crystal; symmetry; case; theory; volume [Å³ per atom]; experimental value
CsCl-type CoSi; Pm-3m; +1% uniaxial strain along [001]; LDA; 10.1; -
CuPt5Zn2; I4/mmm; -; r2SCAN; 14.4; -
YAg4Al; F-43m; -; SCAN+rVV10; 18.9; -
NiAs-type NbS; P63/mmc; -; r2SCAN; 15.6; volume 15.42 Å³/atom (diffraction)
Lu2BiSbO8; C2; -; BEEF-vdW; 12.9; -
Cs3HO4S; P-43m; -; PBEsol+D3; 22.3; -
L12 TiIr3; Pm-3m; -; r2SCAN; 14.3; volume 14.21 Å³/atom (diffraction)
NNb; P-62m; -; r2SCAN; 11.5; NNb (Fm-3m): volume 10.52 Å³/atom (diffraction)
Cr3IrPt2Zr6; Cmmm; -; r2SCAN; 17.8; -
BeS5Zn4; I-4m2; +2.4% biaxial strain in the (001) plane; AM05; 18.7; -
PbS2; I4/mcm; +1.2% uniaxial strain along [100]; r2SCAN; 23.9; -
Ir2Y3Zn; P4/mmm; -; BLYP; 21.7; -
ordered Mn3In0.5Ga0.5C; Fm-3m; -; HSE06; 14.7; -
HfNiP; P-6m2; -2.4% biaxial strain in the (0001) plane; r2SCAN+SOC; 13.9; -
Ga2O3; Pbcn; -; r2SCAN+D4; 9.3; Ga2O3 (C2/m): volume 10.44 Å³/atom (273 K, diffraction)
WNi3Cd2; P4/mmm; -; PBEsol; 13.9; -